First-principles data

Compound  Symmetry  System  Method  Result  observed
PdP2  C2/c, no. 15  -1.6% [001] uniaxial strain  HSE06  a 6.909 Å; unit-cell edge length b 5.853 Å; unit cell dimension c 5.765 Å; ρ 5.625 g/cc; average nearest-neighbor distance 2.239 Å; shortest P nearest-neighbour distance 2.200 Å  unstrained PdP2 (monoclinic, C2/c): density 5.631 g/cm³ (single crystal, X-ray density, single-crystal X-ray diffraction)
ilmenite-type NaNbO3  R-3  +2% biaxial strain in the (0001) plane  r2SCAN  a 5.449 Å; unit cell dimension c 15.36 Å; ρ 4.135 g/cc; average nearest-neighbor distance 1.996 Å; shortest O nearest-neighbour distance 1.897 Å; longest O–neighbour distance in the first coordination sphere 1.897 Å  unstrained NaNbO3 (R-3): a = 5.335, c = 15.611 Å (diffraction); unstrained NaNbO3 (orthorhombic, Pbcm): density 4.55 g/cm³
Y3CuGa2Al3  P-62m, no. 189  -  r2SCAN  a 6.939 Å; unit cell dimension c 4.263 Å; ρ 5.143 g/cc; average nearest-neighbor distance 2.747 Å  -
ZrS3  P2_1/m, no. 11  -1% [100] uniaxial strain  HSE06+D3  a 5.072 Å; unit-cell edge length b 3.625 Å; unit cell dimension c 9.176 Å; ρ 3.714 g/cc; average nearest-neighbor distance 2.322 Å; shortest Zr nearest-neighbour distance 2.597 Å  ZrS3 (P21/m): a = 5.124, b = 3.624, c = 8.98 Å (diffraction, on the paper's own axes); unstrained ZrS3 (monoclinic, P21/m): density 3.66 g/cm³ (298 K)
ferroelectric LiNbO3  R3c, no. 161  -1.2% [0001] uniaxial strain  r2SCAN  a 5.154 Å; unit cell dimension c 13.72 Å; ρ 4.668 g/cc; average nearest-neighbor distance 1.914 Å; shortest O nearest-neighbour distance 1.880 Å; longest O–neighbour distance in the first coordination sphere 2.237 Å  unstrained LiNbO3 (ferroelectric, R3c): a = 5.15, c = 13.863 Å (single crystal, hexagonal axes); unstrained LiNbO3 (ilmenite, R3c): density 4.628 g/cm³ (single crystal)
Pb3SnSe4  R-3m, no. 166  -  PBEsol  a 4.284 Å; unit cell dimension c 42.00 Å; ρ 7.881 g/cc; average nearest-neighbor distance 3.021 Å  -
ordered Mg0.75Zn0.25O  P4/nmm, no. 129  -2.25% equibiaxial strain in (001)  r2SCAN  a 2.916 Å; unit cell dimension c 17.16 Å; ρ 4.602 g/cc; average nearest-neighbor distance 2.062 Å; shortest O nearest-neighbour distance 2.062 Å; longest O–neighbour distance in the first coordination sphere 2.182 Å  -
GeC  R-3m, no. 166  -  r2SCAN  a 3.228 Å; unit cell dimension c 16.40 Å; ρ 5.699 g/cc; average nearest-neighbor distance 1.786 Å; shortest Ge nearest-neighbour distance 1.997 Å; longest Ge–neighbour distance in the first coordination sphere 1.997 Å  -
Ti3TaGe2  P2/m, no. 10  -  r2SCAN  a 4.166 Å; unit-cell edge length b 3.564 Å; unit cell dimension c 6.797 Å; ρ 8.120 g/cc; average nearest-neighbor distance 2.707 Å; average distance from Ta to its 12 nearest neighbors 2.832 Å  -
ordered ZnTe0.5Se0.5  Cm, no. 8  +0.8% equibiaxial strain in (001)  PBEsol  a 15.12 Å; unit-cell edge length b 4.170 Å; unit cell dimension c 10.72 Å; ρ 4.666 g/cc; average nearest-neighbor distance 2.482 Å; shortest Se nearest-neighbour distance 2.412 Å  -
MoSnSSe3  P3m1, no. 156  pressure: 1.5 GPa  r²SCAN+rVV10  a 3.572 Å; unit cell dimension c 11.84 Å; ρ 6.141 g/cc; average nearest-neighbor distance 2.572 Å; avg. NN distance at the Mo site (6 neighbors) 2.525 Å  -
GeSb2Te4  R3m  -  rVV10  a 4.320 Å; unit cell dimension c 43.20 Å; ρ 5.897 g/cc; average nearest-neighbor distance 3.022 Å; shortest Te nearest-neighbour distance 2.878 Å; longest Te–neighbour distance in the first coordination sphere 3.360 Å  GeSb2Te4 (stable, layered, R-3m): density 6.467 g/cm³ (calculated from lattice parameters)
AcF2I  P-3m1, no. 164  -1.6% [1-100] uniaxial strain  r²SCAN+D3(BJ)  a 4.308 Å; unit cell dimension c 11.82 Å; ρ 6.777 g/cc; average nearest-neighbor distance 2.727 Å; shortest I nearest-neighbour distance 3.407 Å; longest I–neighbour distance in the first coordination sphere 3.590 Å  -
CrB  Cmcm  -  r2SCAN  a 2.904 Å; unit-cell edge length b 7.794 Å; unit cell dimension c 2.901 Å; ρ 6.352 g/cc; average nearest-neighbor distance 1.958 Å; shortest B nearest-neighbour distance 1.770 Å  a = 2.967, b = 7.868, c = 2.931 Å (Guinier-Hägg X-ray diffraction, on the paper's own axes), density 6.1 g/cm³ (orthorhombic, 298 K)
In4SbPBi2  I-4, no. 82  +3% equibiaxial strain in (001)  r2SCAN  a 6.693 Å; unit cell dimension c 12.47 Å; ρ 6.125 g/cc; average nearest-neighbor distance 2.728 Å; shortest Sb nearest-neighbour distance 2.854 Å; longest Sb–neighbour distance in the first coordination sphere 2.854 Å  -
ZnCdGa4O8  C2/m, no. 12  -  r2SCAN  a 10.25 Å; unit-cell edge length b 6.046 Å; unit cell dimension c 5.900 Å; ρ 6.411 g/cc; average nearest-neighbor distance 1.930 Å; cell angle beta (conventional cell) 124.1 degrees  -
TaN  I4_1md, no. 109  +2.4% equibiaxial strain in (001)  r2SCAN  a 2.976 Å; unit cell dimension c 10.15 Å; ρ 14.41 g/cc; average nearest-neighbor distance 2.261 Å; shortest Ta nearest-neighbour distance 2.261 Å; longest Ta–neighbour distance in the first coordination sphere 2.266 Å  unstrained TaN (hexagonal): density 13.7 g/cm³ (298 K)
EuNiZnAl2  Fmm2, no. 42  -  PBEsol  a 5.787 Å; unit-cell edge length b 5.806 Å; unit cell dimension c 10.61 Å; ρ 6.147 g/cc; average nearest-neighbor distance 2.535 Å; average distance from Ni to its 5 nearest neighbors 2.398 Å  -
Hg2SnGeP4  I-4, no. 82  -  HSE06  a 5.812 Å; unit cell dimension c 11.28 Å; ρ 6.241 g/cc; average nearest-neighbor distance 2.420 Å; average distance from Hg to its 4 nearest neighbors 2.560 Å  -
Ga4Al3P4As3  R3m  -  r2SCAN  a 3.925 Å; unit cell dimension c 67.34 Å; ρ 3.929 g/cc; average nearest-neighbor distance 2.388 Å  -
VS2  R3m, no. 160  -  r²SCAN+D3(BJ)  a 3.169 Å; unit cell dimension c 17.96 Å; ρ 3.668 g/cc; average nearest-neighbor distance 2.351 Å; shortest S nearest-neighbour distance 2.350 Å; longest S–neighbour distance in the first coordination sphere 2.353 Å  -
AuZn5  P-62m, no. 189  -1.5% equibiaxial strain in (0001)  r2SCAN  a 4.715 Å; unit cell dimension c 4.456 Å; ρ 10.14 g/cc; average nearest-neighbor distance 2.704 Å; shortest Zn nearest-neighbour distance 2.690 Å; longest Zn–neighbour distance in the first coordination sphere 2.788 Å  -
AgZnAsO4  I-4, no. 82  +1.5% equibiaxial strain in (001)  r2SCAN  a 5.123 Å; unit cell dimension c 7.741 Å; ρ 5.103 g/cc; average nearest-neighbor distance 1.835 Å; ε_⊥ (normal to the (001) plane) -3.331 %  -
AlB2N3  P3m1, no. 156  +1% [11-20] uniaxial strain  r2SCAN  a 2.753 Å; unit cell dimension c 6.757 Å; ρ 3.371 g/cc; average nearest-neighbor distance 1.591 Å; shortest N nearest-neighbour distance 1.522 Å; average lateral strain -0.187 %  -